According to HSE, an Ag3Mg3Zn2(100) slab [Immm] (8.3 Å film) (remark: doubtful) has a density of states within about 0.2 eV of the Fermi energy of 0.226 states/eV per atom.

At the HSE level, cobalt digermanide (CoGe2) [I4/mcm] shows a density of states within about 0.2 eV of the Fermi energy of 0.286 states/eV per atom.

According to HSE, an AuNb4(100) slab [C2/m] (20.2 Å film) has a density of states within about 0.2 eV of the Fermi energy of 0.833 states/eV per atom.

At the r2SCAN+rVV10 level, a Co2MgV(110) slab [P4/mmm] (4.0 Å film) (remark: doubtful) shows a density of states within about 0.2 eV of the Fermi energy of 0.624 states/eV per atom, a spin polarisation near the Fermi level of 9.82 % and a maximum local spin moment of 1.439 Bohr magnetons.

At the r2SCAN+rVV10 level, an Au2CuNi3Sn6(10-10) slab [P-31m] (12.2 Å film) shows a density of states within about 0.2 eV of the Fermi energy of 0.527 states/eV per atom.

According to HSE, Y5InSe4 [I4/m] has a density of states within about 0.2 eV of the Fermi energy of 0.301 states/eV per atom.

According to OFR2, Au2Ga2Sn [P63/mmc] has a density of states within about 0.2 eV of the Fermi energy of 0.340 states/eV per atom.

At the r²SCAN level, an In2MgPdPt2Zr3(010) slab [Amm2] (19.6 Å film) shows a density of states within about 0.2 eV of the Fermi energy of 0.652 states/eV per atom.

At the HSE level, the (100) surface of ScGa [Cmcm] (11.9 Å film) shows a density of states within about 0.2 eV of the Fermi energy of 0.732 states/eV per atom.

According to HSEsol, an Ag3Ca4Rh(10-10) slab [R-3m] (7.3 Å film) (remark: doubtful) has a density of states within about 0.2 eV of the Fermi energy of 0.321 states/eV per atom.

At the GGA-PBEsol level, a Co8W(001) slab [I4/mmm] (5.2 Å film) shows a density of states within about 0.2 eV of the Fermi energy of 1.586 states/eV per atom, a spin polarisation near the Fermi level of -72.11 % and a maximum local spin moment of 1.685 Bohr magnetons.

According to WC, PS2Ti2 [R-3m] has a density of states within about 0.2 eV of the Fermi energy of 0.483 states/eV per atom.

According to mBEEF, a (001) surface slab of N3Sc2Zr2 (about 11 Å thick (on the ordered crystal's own axes)) has a density of states within about 0.2 eV of the Fermi energy of 0.515 states/eV per atom.

According to r²SCAN, Bi2La3S [P-3m1] has a density of states within about 0.2 eV of the Fermi energy of 0.383 states/eV per atom.

According to LDA, a L21 AlMnRh2(110) slab (8.4 Å film) has a density of states within about 0.2 eV of the Fermi energy of 0.888 states/eV per atom, a spin polarisation near the Fermi level of 44.68 % and a maximum local spin moment of 3.944 Bohr magnetons.

At the PBEsol+SOC level, praseodymium cuprate (Pr2CuO4) [I4/mmm] shows a density of states within about 0.2 eV of the Fermi energy of 1.930 states/eV per atom, a maximum local spin moment of 1.640 Bohr magnetons and a maximum absolute site-resolved orbital moment m_orb of 1.349 Bohr magnetons. As measured, Pr2CuO4 (I4/mmm) has an ordered moment of 0.4 μB (for Cu, neutron diffraction).

At the r²SCAN level, a (0001) surface slab of Ag3MgZn3 (about 9 Å thick (on the ordered crystal's own axes), with Hg for the outermost Ag) shows a density of states within about 0.2 eV of the Fermi energy of 0.317 states/eV per atom.

According to HSE, a Nb2Ti5(001) slab [C2/c] (8.0 Å film) has a density of states within about 0.2 eV of the Fermi energy of 0.848 states/eV per atom.

According to GGA-PBEsol, a Co3Fe2Ge(10-10) slab [P-3m1] (10.3 Å film) has a density of states within about 0.2 eV of the Fermi energy of 0.839 states/eV per atom, a spin polarisation near the Fermi level of -47.01 % and a maximum local spin moment of 2.848 Bohr magnetons.

At the HSE level, the (110) surface of Ti4Co5Ag [P4/mmm] (6.3 Å film) shows a density of states within about 0.2 eV of the Fermi energy of 0.505 states/eV per atom.

At the HSE level, an Ag2Au3Pt2(001) slab [C2/m] (17.0 Å film) shows a density of states within about 0.2 eV of the Fermi energy of 0.300 states/eV per atom.

At the WC level, a La2Mg3Zn3(11-20) slab [R3m] (12.5 Å film) shows a density of states within about 0.2 eV of the Fermi energy of 0.624 states/eV per atom.

According to rev-vdW-DF2, an Au8Ga2Sb(110) slab [C2/m] (11.2 Å film) (remark: doubtful) has a density of states within about 0.2 eV of the Fermi energy of 0.312 states/eV per atom.

At the r2SCAN+SOC level, an AuIn(10-10) slab [P63/mmc] (11.2 Å film) shows a density of states within about 0.2 eV of the Fermi energy of 0.381 states/eV per atom.